First-principles data

Y4Co2NiGa in Pmm2 | HSEsol | DOS near E_F (about ±0.4 eV): 0.584 states/eV per atom
ordered HgS0.25Se0.5Te0.25 in I-42m, neutral hydrogen at an interstitial site (H_i), supercell of 32 atoms | r2SCAN meta-GGA | maximum atomic displacement in the host lattice: 0.984 Å
CdNiF4(100) surface in Cmmm, 10.4 Å thin film | r2SCAN+rVV10 | net magnetization: 0.3 μ_B/atom
Y2Al3 in Cmcm | r2SCAN meta-GGA | a-axis length: 3.637 Å | b-axis lattice constant: 27.43 Å | lattice constant c: 4.494 Å | density: 3.833 g/cc | mean NN distance: 2.823 Å | Al–neighbour distance averaged over the 2 closest atoms: 2.629 Å
PdAl2, (110) thin film, ~15 Å thick, outermost Al replaced by Cd | HSE06 hybrid DFT | work function: 4.1 eV
YAgAl in P31m, neutral yttrium vacancy (V_Y), supercell size: 54 atoms, reference: pure elements | HSE06 hybrid DFT (remark: doubtful: it includes the strain energy of another functional's geometry) | defect formation enthalpy ΔH_f: 2.9 eV
NbB4 in C2/m | PET-OMat-S (machine-learned potential) | B_0: 229 GPa
MgCdZn2O4 in I-4, neutral Zn vacancy (site 1 of 2), 32-atom cell | r2SCAN meta-GGA | total magnetic moment per cell: 2 μ_B | largest local magnetic moment (spin contribution): 0.428 μ_B
ordered SrNiSn0.5Si1.5 in Cm | HSE06 hybrid DFT (remark: doubtful: it includes the strain energy of another functional's geometry) | enthalpy of formation: -0.5 eV/atom
LiTl4F5 in I4/m, oxygen replacing fluorine (O_F) (2-fold site), 1-in-15 replacement | DFT (PBEsol) | ΔE_sub: 3.4 eV
Sc5Fe2Cu in Fmmm, lithium replacing copper (Li_Cu), 1-in-4 replacement | r2SCAN meta-GGA | DOS near E_F (about ±0.4 eV): 1.085 states/eV per atom
Ba2BiNbO6 in C2/m, Sb substituting for Bi, 1 in 4 | mBEEF (remark: doubtful: it includes the strain energy of another functional's geometry) | ΔE_sub: -0.5 eV
YNi4Sn6 in I-42m, (100) surface, 10.1 Å film | DFT-LDA | calculated band gap: 0.0 eV
Cs2Rb2TeSe in Imma | SevenNet-0 (machine-learned potential) | enthalpy of formation: -1.1 eV/atom
MgZrAu6 in C2/m, hafnium replacing zirconium (Hf_Zr), 1-in-4 replacement | optPBE-vdW | ΔE_sub: 0.1 eV
Ag3AuIn4Sn4 in P-43m | r2SCAN meta-GGA (remark: doubtful) | DOS near E_F (about ±0.4 eV): 0.324 states/eV per atom
Y2Ni2Cu3(100) surface in C2/m, 13.2 Å thin film | r2SCAN+rVV10 | DOS near E_F (about ±0.2 eV): 0.507 states/eV per atom
Ta2Ti4SnPb in C2 | DFT (PBEsol) | DOS near E_F (about ±0.4 eV): 1.278 states/eV per atom | ΔH_mix relative to Ti6SnPb (F4132) and Ta6SnPb (F4132): 7.963 meV per atom
Ba2SrMg in P4mm | r2SCAN+D3(BJ) | DOS near E_F (about ±0.4 eV): 1.290 states/eV per atom
BaLa2SnO6(001) surface in P21/c, 13.1 Å thin film | HSE06 hybrid DFT | valence band maximum below the vacuum level: 4.6 eV
Ag7Cu2In3 in Pm | r2SCAN meta-GGA | a-axis length: 4.976 Å | b-axis lattice constant: 9.413 Å | lattice constant c: 5.122 Å
Ni2Co8Pt in C2/m | MACE-MPA-0 (machine-learned potential) | Debye temperature derived from elastic moduli: 484.5 K
Al4Zr2C5 in R-3m | MS2 | DOS near E_F (about ±0.4 eV): 0.157 states/eV per atom
ordered AuInTe0.75Se1.25 in P1 | HSE06 hybrid DFT | Se–neighbour distance averaged over the 3 closest atoms: 2.582 Å
ordered Hg0.5Zn0.5Te(100) surface in Pmn21, 6.6 Å thin film | HSE06 hybrid DFT | surface formation energy: 0.2 J/m2
MgBeCdSe3 in Cc | WC (remark: doubtful: it includes the strain energy of another functional's geometry) | enthalpy of formation: -0.8 eV/atom
Ga3Al5N7As in Cm | r2SCAN-L | DOS near E_F (about ±0.4 eV): 0.029 states/eV per atom
Fe6Co2N in I4/mmm | HSE06 hybrid DFT | net magnetization: 2.3 μ_B/atom
Mn3Sn in P63/mmc | HSEsol | DOS near E_F (about ±0.4 eV): 0.490 states/eV per atom | near-E_F spin polarization: -57.46 % | largest local magnetic moment (spin contribution): 4.210 μ_B [measured: ordered moment = 3 μB (for Mn, by neutron diffraction)]
ZrPdAg(100) surface in I4mm, 8.7 Å thin film | r2SCAN meta-GGA | mean NN distance: 2.742 Å | z_max − z_min of the slab's atomic positions: 7.292 Å | separation of the closest pair of atoms: 2.666 Å
Hf2Ti4PdSb in Pm | r2SCAN meta-GGA | average volume per atom: 18 A^3/atom
MgPd6Ag5 in Cmmm | HSE06 hybrid DFT | DOS near E_F (about ±0.4 eV): 0.281 states/eV per atom